ordered Sr<sub>0.75</sub>Ca<sub>0.25</sub>Ag<sub>2</sub> (space group C2, #5) / r2SCAN / energy of formation: -0.3 eV per atom
rhombohedral europium oxyfluoride(0001), 6.4 Å film / BEEF-vdW (remark: doubtful: it includes the strain energy of another functional's geometry) / surface energy: 0.8 J/m²
CsCl-type PdIn / r2SCAN / lattice constant a: 3.266 Å [experiment: a = 3.243 Å]
Na4MgZnCl4Br4 (space group Immm) / DD-r2SCANH / calculated band gap: 6.5 eV
LaCrS3 (space group Pnma), (010) surface, 3.8 Å film / HSE06 / largest spin moment on one atom: 2.867 μB
CaMg3C4O12 (space group R32), Se substituting for O (site 2 of 3), 1 in 24 / r2SCAN+rVV10 (remark: doubtful: it includes the strain energy of another functional's geometry) / substitution energy: 5.7 eV
ordered MgS<sub>0.5</sub>Se<sub>0.5</sub>(1 1 0) (space group I-42d, #122), 8.2 Å film / HISS / calculated band gap: 4.4 eV
ZnTe (zinc telluride) (space group R-3m, #166), 2D form, 2 layers / rSCAN / ionization potential: 5.4 eV [experiment: ZnTe (cubic): ionisation energy = 5.76 eV (298 K, photoelectric threshold)]
rock-salt SnSe (space group Fm-3m), (110) surface, 12.6 Å film / revTPSS / surface energy: 0.3 J/m²
Ba3Ag2 (space group R-3), Li substituting for Ag, 1 in 12 / optB88-vdW (remark: doubtful: it includes the strain energy of another functional's geometry) / substitution energy: 0.9 eV
Ir<sub>2</sub>NiO<sub>6</sub> (iridium nickel oxide) (space group P4<sub>2</sub>/mnm, #136), (1 0 0) surface plane, 4.4 Å film / r2SCAN / mean distance to the nearest neighbour: 1.888 Å / distance between the film's outermost nuclei: 4.071 Å / shortest distance between two atoms: 1.864 Å
K<sub>6</sub>MnTe<sub>4</sub> (potassium manganese telluride) (space group P6<sub>3</sub>mc, #186), neutral tellurium-site vacancy (V<sub>Te</sub>) (8-fold site), 44-atom cell, from the pure elements / PBEsol / defect formation energy: 3.5 eV
BiSbSeTe<sub>2</sub> (space group R-3m, #166), 2D form, 3 layers / HSE06+D3(BJ) (remark: doubtful) / electron affinity: 4.5 eV
Bi<sub>3</sub>SbO<sub>2</sub>S<sub>4</sub> (space group Cm, #8) / r2SCAN / energy of mixing from Bi2OS2 and Sb2OS2 in the C2/m structure: 24.22 meV/atom
SnGe2Si5 (space group I-42m) / r2SCAN / onset of strong absorption (10 per μm): 2.275 eV / reflectance at 589 nm: 41.79 % / refractive index at 589 nm: 4.646 / extinction coefficient at 589 nm: 0.216 / refractive index at 193 nm: 0.904 / extinction coefficient at 193 nm: 2.607
InAl3P3Sb (space group R3m), (11-20) surface, 10.1 Å film / r2SCAN+D3(BJ) / electron affinity: 4.4 eV